DFT results

Within PBEsol, Nb2O5 (Pmm2) (+0.5% biaxial strain in the (010) plane) is found to have a d_max from Nb to its first coordination shell of 2.285 Å and an ε_zz (z normal to the (010) plane) of -0.319 %.

ordered SnS0.5Se0.25Te0.25 (Pm) was studied in HSE06, where its calculated direct band gap equals 1.131 eV.

CrNbO4 (I-4m2) was studied in PBE, where its maximum site-projected spin moment equals 2.760 μ_B.

ordered InSe0.5S0.5 (P-3m1) was studied in PBE+D3(BJ), where its lowest optical phonon frequency at Γ (imaginary shown as negative) equals 20.66 cm⁻¹.

ordered Ga0.5Al0.5Sb (R3m) was studied in SevenNet-l3i5 (machine-learned potential), where its lowest optical phonon frequency at Γ (imaginary shown as negative) equals 43.65 cm⁻¹.

When GaP (cubic -43m, F-43m) is measured, the density is 4130 kg/m³. GaP (P63/mmc) was studied in rVV10, where its theoretical density equals 3.307 g/cm³, its nearest-neighbor distance averaged over all atoms equals 2.269 Å, its lattice constant a equals 3.929 Å, its c lattice constant equals 7.562 Å and its average nearest-neighbor distance at the 3-coordinate Ga site equals 2.269 Å.

Within LDA, As3SbSe3Te3 (Pm) is found to have a cell volume per atom of 25 Å^3/atom.

Within r²SCAN, hcp Mg (P63/mmc) (-1.5% biaxial strain parallel to (10-10)) is found to have a density of states within about 0.2 eV of the Fermi energy of 0.345 states/eV per atom, a total energy per atom referenced to zero strain of 3.071 meV/atom and an avg. in-plane stress (+ = tension) of -1.497 GPa.

ordered W0.5Mo0.5S0.75Se1.25 (Pm) (-2.4% biaxial strain parallel to (001)) was studied in HSE06@PBE, where its calculated direct band gap equals 1.418 eV.

Within PET-OMAD-S (machine-learned potential), ordered Sn0.25Ge0.75Te (C2/m) is found to have an E_form of -0.1 eV atom⁻¹.

Within RPBE, Zr7WN8 (P-3m1) (remark: doubtful: it includes the strain energy of another functional's geometry) is found to have an E_form of -1.0 eV atom⁻¹.

NbS2 (P63/mmc) was studied in GFN1-xTB (tight binding), where its density of states within about 0.2 eV of the Fermi energy equals 1.383 states/eV per atom.

Th2Si (I4/mcm) was studied in PBEsol (remark: without LO-TO splitting), where its highest phonon wavenumber at q = 0 (without LO–TO splitting) equals 279 cm⁻¹.

TaSbSe5 (Cmcm) was studied in PBEsol, where its density of states within about 0.4 eV of the Fermi energy equals 0.400 states/eV per atom.

Within PBEsol, Sn2Y3Ca3 (Pmmm) is found to have a density of states within about 0.2 eV of the Fermi energy of 1.008 states/eV per atom.

Within PET-OMAD-S (machine-learned potential), SnSi5 (P3m1) (remark: without LO-TO splitting) is found to have a highest phonon wavenumber at q = 0 (without LO–TO splitting) of 474 cm⁻¹.

Experimentally, unstrained RuSi (P213) has a band gap of 0.31 eV (activated resistivity). Within PBE0, FeSi-type RuSi ((001) plane strained biaxially by +1.5%, remaining dimensions unchanged) (remark: doubtful: the step to a band edge, which was taken from another method's bands, may not hold here) is found to have a calculated band gap E_g of 1.3 eV.

Within LAK, ScAlO3 (R32) is found to have a calculated band gap E_g of 5.2 eV.

Within PBEsol, ordered Zr0.5Ti0.5SnS4 (C2/m) (-2.4% biaxial strain parallel to (001)) is found to have a total energy per atom referenced to zero strain of 9.019 meV/atom and an avg. in-plane stress (+ = tension) of -2.599 GPa.

Within LDA, Al2LaYO6 (P-3m1) is found to have a calculated band gap E_g of 3.6 eV.

SnPbO2 (R3m) (+1.5% biaxial strain parallel to (0001)) was studied in r²SCAN, where its total energy per atom referenced to zero strain equals 2.785 meV/atom and its avg. in-plane stress (+ = tension) equals 1.660 GPa.

Bi2Pd2Ba (P4/mmm) was studied in r²SCAN, where its cell volume per atom equals 28 Å^3/atom.

Zn4MnS5 (P3m1) (P3m1 ordering, 10% unlike pairs) was studied in PBE+U, where its maximum site-projected spin moment equals 4.563 μ_B.

Within PBEsol, orthorhombic LaScO3 (Pnma) (+1% biaxial strain in the (001) plane) is found to have an average electron effective mass of 1.28 m0.

ordered SrHf0.5Ti0.5O3 (P4/mmm) (at a pressure of 3 GPa) was studied in PET-OMAD-S (machine-learned potential), where its cell volume per atom equals 13 Å^3/atom.

Within PBE, NbWTaP3 (P3m1) (remark: doubtful: it includes the strain energy of another functional's geometry) is found to have an E_form of -0.8 eV atom⁻¹.

Ge2COS (Cc) was studied in PBE0@PBE, where its calculated direct band gap equals 3.297 eV.

Within PBE, Ni2CoSn (F-43m) (remark: not the ground state) is found to have a density of states within about 0.2 eV of the Fermi energy of 1.437 states/eV per atom, an average band velocity magnitude at E_F of 2.103 10⁵ m/s, a spin polarization around the Fermi energy of -58.23 % and a maximum site-projected spin moment of 1.006 μ_B.

Al5Cu5Ru2 (R3) (+1% biaxial strain parallel to (0001)) was studied in PET-OMat-S (machine-learned potential), where its total energy per atom referenced to zero strain equals 1.985 meV/atom and its avg. in-plane stress (+ = tension) equals 2.211 GPa.

Within LDA+U, hexagonal Gd2O3 (P-3m1) is found to have a maximum site-projected spin moment of 6.858 μ_B.

In experiments on AgCl (Fm-3m), the volume is 21.33 Å³/atom (diffraction). Within SevenNet-0 (machine-learned potential), zinc-blende AgCl is found to have a cell volume per atom of 28 Å^3/atom.

Within PBE, B2 W0.5Mo0.5 ([111] axis strained uniaxially by -4.5%) is found to have a lowest optical phonon frequency at Γ (imaginary shown as negative) of 173.6 cm⁻¹.